| crystal | space group | theory | result | experiment |
|---|---|---|---|---|
| FrIO4 | I41/a | r²SCAN | formation enthalpy -0.7 eV/atom | - |
| CoCrB₂ | Pmmn | GGA-PBE | atomic volume 8 Å3/atom | - |
| Sr2Bi2Ni3O12 | P312 | r²SCAN | calculated direct band gap 0.29 eV | - |
| CoCuF₆ | P2/c | r2SCAN+U | calculated band gap 1.5 eV | - |
| Li₂NaBN₂ | I4/mmm | r2SCAN+rVV10 | formation enthalpy -0.9 eV/atom | - |
| CuLi₄SeO₆ | C2/m | r²SCAN | ρ_calc 4.28 g/cm3; energy relative to competing phases 17 meV per atom; cohesive energy per atom 4.04 eV/atom | - |
| CuBS2 | Pca21 | r2SCANh | calculated band gap 2.9 eV | CuBS2 (I-42d): optical gap 3.61 eV (at an unstated temperature, by diffuse reflectance, on a powder) |
| La₂NH₃ | P3̄m1 | r2SCANh | calculated direct band gap 1.98 eV; ρ_calc 6.18 g/cm3; energy relative to competing phases 9 meV per atom | - |
| AlZn₃Pd₄ | P4/mmm | r²SCAN | bulk elastic modulus 162 GPa | - |
| AlKH₄ | F4̄3m | HSE | atomic volume 18 Å3/atom | AlKH4 (I41/a): volume 15.62 Å³/atom (diffraction) |
| Ga₄Ir₂Mn | R3̄m | r²SCAN | magnetic moment per atom 0.5 μB per atom | - |
| SrKP | P4/nmm | GGA-PBE | calculated direct band gap 1.11 eV | - |